Simulation summary

| Formula | Symmetry | System | Functional | Result | measured |
|---|---|---|---|---|---|
| hexagonal Li4NiCuN2 | P6/mmm, #191 | - | r2SCAN | calculated density 3.44 g/cm3; formation energy with respect to competing phases 46 meV per atom; atomization energy per atom 3.40 eV/atom; D(E_F) 0.23 per eV per atom | - |
| CdCrF4 | I4/mcm | start: HSE06 | DFT (HSE06) | HSE06 band gap before the G0W0 quasiparticle correction 2.55 eV | - |
| tetragonal LiAlSnSe4 | I-4, #82 | - | HSE06 | computed direct band gap 2.88 eV | - |
| K4Ta6O17 | Cmmm | - | r2SCAN | calculated density 7.08 g/cm3; atomization energy per atom 6.63 eV/atom | - |
| orthorhombic RbTe | Pmma, #51 | - | r²SCAN+rVV10 | calculated density 4.72 g/cm3; formation energy with respect to competing phases 32 meV per atom; atomization energy per atom 2.67 eV/atom | - |
| tetragonal InVCl2F2 | P4/mmm, #123 | - | r²SCAN+U | formation enthalpy -2.06 eV/atom | - |
| orthorhombic K2PdAs2 | Cmcm, #63 | - | HSEsol | formation enthalpy -0.61 eV/atom | - |
| cubic LaCuO3 | Im-3, #204 | - | r2SCAN | magnetization M 0.00 Bohr magnetons per atom | - |
| tetragonal perovskite RbCaF3 | - | - | r²SCAN+rVV10 | computed bandgap energy 7.54 eV | RbCaF3 (Pm-3m): band gap 10.9 eV |
| orthorhombic Nb4MoB5 | Cmcm, #63 | - | PBE | mean atomic volume 11.2 A^3/atom | - |
| monoclinic LiYTe2 | P2_1/m, #11 | - | PBE | calculated density 4.71 g/cm3; formation energy with respect to competing phases 18 meV per atom; atomization energy per atom 3.96 eV/atom | - |
| orthorhombic K2NiSb2 | Cmcm, #63 | - | r2SCAN | formation enthalpy -0.44 eV/atom | - |